C4H7Al3FN2O12P3 (P-1): theory against experiment

Volume: calculated: r2SCAN+rVV10 11.68 Å³/atom | experiment: 11.90 Å³/atom (293 K, diffraction)